Computed values

With DFT-LDA, we obtain for Ga2InN3 (space group P3m1, no. 156) (remark: doubtful: it includes the strain energy of another functional's geometry) a formation energy from the elements of -0.5 eV atom⁻¹.
Calculations on zinc-blende gallium(III) nitride (space group F-43m, no. 216) with WC yield a theoretical bandgap energy of 1.6 eV. As measured, it has a band gap of 3.24 eV (zincblende, 300 K, direct).
With GGA-PBE, we obtain for Co3Fe5 (space group Cmmm, no. 65) (-0.75% biaxial strain in the (001) plane) a theoretical bandgap energy of 0.0 eV.
Calculations on Ti3SrBa2O9 (space group Cmmm, no. 65) (+2.4% uniaxial strain along [100], other dimensions held) with r2SCAN meta-GGA yield a hole effective mass m_h* harmonically averaged over directions of 1.219 m₀, a ΔE vs. the undeformed cell of 6.986 meV per atom and a uniaxial stress (+ tensile, − compressive) of 7.741 GPa.
With GGA-PBE, we obtain for a two-dimensional structure of ZrAsBr (+2% biaxial strain in its plane) (remark: without LO-TO splitting) a highest Γ-point phonon frequency of 246 cm⁻¹.
With revPBE, we obtain for spinel VMg2O4 (spins alternating (001) planes) a magnetic moment of 0.0 μB/atom.
With r2SCAN meta-GGA, we obtain for Zr2TiHfO8 (space group I-42m, no. 121) (+2.25% biaxial strain in the (001) plane, other dimensions held) (remark: without LO-TO splitting) a highest Γ-point phonon frequency of 719 cm⁻¹.
With GGA-PBEsol, we obtain for SnPbTe2 (space group P4/mmm, no. 123) a mean atomic volume of 32 Å³ per atom.
With PBE0, we obtain for HfSiO4 (space group C2) a theoretical bandgap energy of 6.9 eV. Experiment gives HfSiO4 (amorphous) a band gap of 6.0 eV.
Calculations on MoNb5C3B3 (space group P3m1, no. 156) (at 7.5 GPa) with PW91 yield an electronic density of states near the Fermi level (within about 0.4 eV) of 0.430 states/eV per atom.
Calculations on NbZr2Hf2C3N2 (space group Imm2, no. 44) (-4.5% biaxial strain in the (100) plane, other dimensions held) with PET-OMat-S (machine-learned potential) yield a ΔE vs. the undeformed cell of 103.3 meV per atom and an average in-plane normal stress (+ tensile, − compressive) of -33.47 GPa.
Calculations on Ni3Pd3GeSi2 (space group Pm, no. 6) with r2SCAN+rVV10 yield an electronic density of states near the Fermi level (within about 0.2 eV) of 0.233 states/eV per atom.
With GGA-PBEsol, we obtain for GaIn3P4 (space group P-43m, no. 215) a theoretical bandgap energy of 0.8 eV. When In0.75Ga0.25P (P63mc) is measured, the band gap is 1.6 eV (nanostructure, 10 K, photoluminescence assigned to band-to-band emission).
With PBE+U, we obtain for layered Li2MnO3 (space group C2/m) (-1.6% uniaxial strain along [010]) (remark: doubtful) a conduction-band effective mass of 2.01 m₀.
Calculations on stannous bromide (space group Pnma, no. 62) (on the lattice of SnCl2) with rev-vdW-DF2 yield a theoretical bandgap energy of 2.5 eV.
With r2SCAN meta-GGA, we obtain for AlGa3O6 (space group R3, no. 146) (-0.8% biaxial strain in the (0001) plane) a (0001) out-of-plane strain of 0.513 %.
Calculations on Mg2STe (space group R3m) with PET-OMat-S (machine-learned potential) yield a G_VRH of 13.56 GPa, a Young's modulus (Voigt–Reuss–Hill average) of 36.75 GPa, an elastic modulus C11 of 65.79 GPa, an elastic modulus C12 of 32.89 GPa, an elastic modulus C13 of 27.49 GPa and an elastic modulus C33 of 71.84 GPa.
With PET-MAD-S 1.6 (machine-learned potential), we obtain for In2BAl2As5 (space group R3m, no. 160) a lowest optical phonon frequency at Γ (imaginary shown as negative) of 39.01 cm⁻¹.
With EAM (force field), we obtain for PdPb4 (space group Ccce) (+0.5% uniaxial strain along [010]) a mean atomic volume of 29 Å³ per atom.
With GGA-PBE, we obtain for Al2AsSb (space group P-4m2, no. 115) a bulk modulus of 57 GPa.
Calculations on A7 elemental antimony (-0.75% uniaxial strain along [1-100]) with GGA-PBE yield a mean strain normal to the load axis of 0.255 %.
With GGA-PBEsol, we obtain for magnesium metasilicate (space group C2/m, no. 12) a distance from magnesium to the closest atom in its first coordination shell of 1.980 Å and a distance from magnesium to the furthest atom in its first coordination sphere of 2.221 Å.
With GGA-PBE, we obtain for AlGaLi2O4 (space group C2/m, no. 12) a conduction-band effective mass of 0.47 m₀.
With HSE06 hybrid DFT, we obtain for rutile titania (-1% uniaxial strain along [100]) a theoretical lowest direct band-gap energy E_dir of 3.404 eV. In experiments on unstrained TiO2 (rutile, P42/mnm), the smallest direct gap is 3.2 eV.
With BLYP, we obtain for AlGaP2 (space group P3m1, no. 156) (-1.6% uniaxial strain along [0001]) a conduction-band effective mass of 0.13 m₀.
With GGA-PBEsol, we obtain for ilmenite-type manganese(II) titanate (+2% uniaxial strain along [0001], other dimensions held) an average distance from each atom to its closest neighbor of 1.930 Å, a distance from manganese to the closest atom in its first coordination shell of 2.083 Å and a distance from manganese to the furthest atom in its first coordination sphere of 2.235 Å.
With GGA-PBEsol, we obtain for AlIn2As2Sb (space group Imm2, no. 44) a mean atomic volume of 28 Å³ per atom.
With HSE06 hybrid DFT, we obtain for marcasite-type iron diphosphide a theoretical bandgap energy of 1.7 eV. Experimentally, it has a band gap of 0.4 eV (C18).
Calculations on Pt3Co3Fe2 (space group P-4m2, no. 115) (+1.6% biaxial strain in the (001) plane) with GGA-PBE yield a lattice parameter a of 3.802 Å, a c-axis length of 7.352 Å, a ρ_calc of 13.65 g cm⁻³, an average distance from each atom to its closest neighbor of 2.613 Å, a distance from iron to the closest atom in its first coordination shell of 2.587 Å and a distance from iron to the furthest atom in its first coordination sphere of 2.702 Å.
Calculations on ZnMg3Se4 (space group R-3m, no. 166) with r2SCAN meta-GGA yield a theoretical lowest direct band-gap energy E_dir of 1.832 eV.
With DFT-LDA, we obtain for SiSn (space group P6_3mc, no. 186) a formation energy from the elements of 0.1 eV atom⁻¹.
With PBE+D3(BJ), we obtain for bismuth telluride chloride (space group P6_3mc, no. 186) a lowest optical phonon frequency at Γ (imaginary shown as negative) of 21.39 cm⁻¹.